r2SCAN+rVV10 predicts that Zr2IBrCl2 in Pm has a cell volume per atom of 24.9 Å³/atom.
HSE06 gives Sc3AlO6 in Pna21, no. 33 a cell volume per atom of 11.1 Å³/atom.
Measurements on LiBiF6 (R-3) find a volume of 13.55 Å³/atom (diffraction). r2SCAN gives lithium hexafluorobismuthate in R-3, no. 148 a cell volume per atom of 13.2 Å³/atom.
As measured, K3ZnH5 (I4/mcm) has a volume of 17.83 Å³/atom (diffraction). r2SCAN gives K3ZnH5 in I4/mcm, no. 140 a cell volume per atom of 17.2 Å³/atom.